Task: estimate the GW (G0W0 from PBEsol) result for SiGe (P3m1) (at 1 GPa).
Answer: computed VBM–CBM gap 0.82 eV
In the lab, Si0.5Ge0.5 (alloy, amorphous) shows an optical gap of 1.43 eV (film, hydrogenated a-Si,Ge:H, about 50 at.% Ge, magnetron sputtered, Tauc plot).

Task: estimate the DFT-r2SCAN result for CdInGaSe4 (I-4) (-1.5% biaxial strain in the (110) plane).
Answer: hole effective mass m_h* harmonically averaged over directions 0.336 mₑ, strain energy per atom 3.259 meV/atom and average of the two in-plane principal stresses (tension taken as positive) -1.163 GPa

Q: What does DFT-r2SCAN give for an isolated sheet of ZrTiSe₂Te₂ (under an in-plane biaxial strain of +0.75%) (remark: without LO-TO splitting)?
A: The highest-frequency Γ mode without LO–TO splitting is 274 cm^-1.

Task: estimate the DFT-PBE result for YGe₂SbTe₅ (P3m1, no. 156).
Answer: computed lowest direct band-gap energy E_dir 0.553 eV

Task: estimate the rSCAN result for SrCaRe₂Bi₄ (P4mm, no. 99) (same cell size and shape as SrCaMn₂Bi₄) (remark: doubtful).
Answer: DOS within ~0.2 eV of E_F 0.756 states/eV per atom

Task: estimate the DFT-r2SCAN result for Ge₅Si₃ (P3m1, no. 156) (-1.2% [0001] uniaxial strain).
Answer: cell volume per atom 21.6 Å³ per atom

Task: estimate the DFT-r2SCAN result for VSi (Fm-3m, no. 225).
Answer: total DOS at the Fermi energy 0.917 states/eV per atom and mean Fermi velocity ⟨v_F⟩ 4.037 10⁵ m/s

Task: estimate the DFT-PBEsol result for CsSnF3 (Pm-3m).
Answer: bulk modulus 47 GPa

Q: What does rev-vdW-DF2 give for hexagonal boron nitride (biaxially strained by -1.5% in the (0001) plane)?
A: The m_e* is 0.52 mₑ.

Task: estimate the vdW-DF-C09 result for Sr₂SnZrO₆ (Amm2, no. 38) (at p = 4 GPa).
Answer: m_e* 0.31 mₑ

Q: What does PBE+rVV10L give for Zn2SeTe (P3m1)?
A: The cell volume per atom is 26.1 Å³ per atom.

Q: What does PET-OMAD-S+D3(BJ) (machine-learned potential) give for HgZnS₂ (P6₃mc, no. 186) (+2.25% [1-100] uniaxial strain)?
A: The strain energy per atom is 1.936 meV/atom and the tension-positive uniaxial stress is 1.298 GPa.

Q: What does HSE06@PBE give for an isolated sheet of tungsten(IV) selenide (same cell size and shape as WS₂)?
A: The computed lowest direct band-gap energy E_dir is 2.735 eV.

Task: estimate the DFT (LDA) result for CdZnS₂ (P-4m2, no. 115) (+2% [110] uniaxial strain) (remark: without LO-TO splitting).
Answer: highest-frequency Γ mode without LO–TO splitting 314 cm^-1

Q: What does DFT-PBEsol give for LiBSiS4 (I-4)?
A: The crystal density is 2.297 g/cc, the average nearest-neighbor distance ⟨d_NN⟩ is 2.026 Å, the unit cell dimension a is 5.476 Å, the lattice constant c is 8.395 Å and the average distance from the S site to its 2 nearest neighbors is 2.035 Å.

Q: What does PET-OMAD-S (machine-learned potential) give for strontium digallide (P6/mmm, no. 191) (+1.6% axial strain along [1-100] at fixed cross-section) (remark: without LO-TO splitting)?
A: The highest-frequency Γ mode without LO–TO splitting is 217 cm^-1.

Task: estimate the rSCAN result for HfRuN₂ (P-6m2, no. 187).
Answer: DOS within ~0.2 eV of E_F 0.637 states/eV per atom and mean Fermi velocity ⟨v_F⟩ 2.864 10⁵ m/s

Q: What does DFT-r2SCAN give for LuIn₃ (Pm-3m, no. 221)?
A: The DOS within ~0.2 eV of E_F is 0.406 states/eV per atom.

Q: What does DFT (LDA) give for sodium metaniobate (Pna2₁, no. 33) (remark: doubtful)?
A: The computed lowest direct band-gap energy E_dir is 2.671 eV.
Experimentally, NaNbO3 (Pbcm) has a smallest direct gap of 4.45 eV (295 K, spectroscopic ellipsometry).

Task: estimate the PET-OMAD-S (machine-learned potential) result for V₂TaTiC₄ (P2/c, no. 13) (biaxially strained by -0.75% in the (100) plane).
Answer: cell volume per atom 9.5 Å³ per atom

Q: What does DFT-PBE give for CeAu₄Si₂ (Cmmm, no. 65) (biaxially strained by -3% in the (100) plane) (remark: doubtful)?
A: The DOS within ~0.2 eV of E_F is 1.159 states/eV per atom, the near-E_F spin polarization is 62.84 % and the strain energy per atom is 21.22 meV/atom.

Q: What does DFT-PBE give for Ni3Ag3Sn2 (Pmm2) (+1.6% uniaxial strain along [001], other dimensions held)?
A: The average nearest-neighbor distance ⟨d_NN⟩ is 2.688 Å, the min. Ni–1NN distance is 2.629 Å and the first-shell Ni bond distance (max.) is 3.319 Å.

Task: estimate the PET-MAD-S 1.6 (machine-learned potential) result for Pb₃C₂Ge (I-4m2, no. 119).
Answer: c44 35.22 GPa

Task: estimate the DFT (LDA) result for CaMgBiF (P4/nmm, no. 129).
Answer: hole effective mass m_h* harmonically averaged over directions 0.367 mₑ

Q: What does DFT-PBE give for PbAl₂HfO₆ (P4/mmm, no. 123)?
A: The cell volume per atom is 10.4 Å³ per atom.

Task: estimate the SevenNet-l3i5 (machine-learned potential) result for NaYPd₁₀ (P6/mmm, no. 191) (+1.6% axial strain along [0001] at fixed cross-section).
Answer: strain energy per atom 3.458 meV/atom and tension-positive uniaxial stress 3.694 GPa

Q: What does DFT-PBEsol give for Fe₆SnGe₂Si₃ (P3m1, no. 156) (+2.4% [0001] uniaxial strain)?
A: The magnetization M is 0.57 μB per atom.

Task: estimate the PBE+D3(BJ) result for BiTe (P-3m1).
Answer: unit cell dimension a 4.418 Å, lattice constant c 23.78 Å, crystal density 8.343 g/cc, average nearest-neighbor distance ⟨d_NN⟩ 3.098 Å, min. Bi–1NN distance 3.058 Å and first-shell Bi bond distance (max.) 3.245 Å
In the lab, it shows a = 6.47 Å (298 K) and a density of 8.16 g/cm³ (tsumoite, natural mineral, directly measured).

Task: estimate the GLLB-SC result for Hf₂N₂O (Cc, no. 9) (remark: doubtful).
Answer: m_e* 1.15 mₑ

Task: estimate the DFT-PBEsol result for SrTi₂B₂O₇ (R32, no. 155) (+3% [11-20] uniaxial strain).
Answer: unit cell dimension a 5.089 Å, lattice constant c 24.68 Å, crystal density 2.795 g/cc, average nearest-neighbor distance ⟨d_NN⟩ 1.585 Å, min. Ti–1NN distance 1.810 Å and first-shell Ti bond distance (max.) 1.955 Å

Task: estimate the PET-OMat-S (machine-learned potential) result for spinel copper cobaltite (biaxially strained by +1.6% in the (001) plane).
Answer: cell volume per atom 9.6 Å³ per atom

Task: estimate the PBE+U result for Pb₂MnNbO₆ (P2₁/m, no. 11).
Answer: unit cell dimension a 5.819 Å, b-axis length 7.990 Å, lattice constant c 5.825 Å and lattice parameter β (conventional cell) 95.20 degrees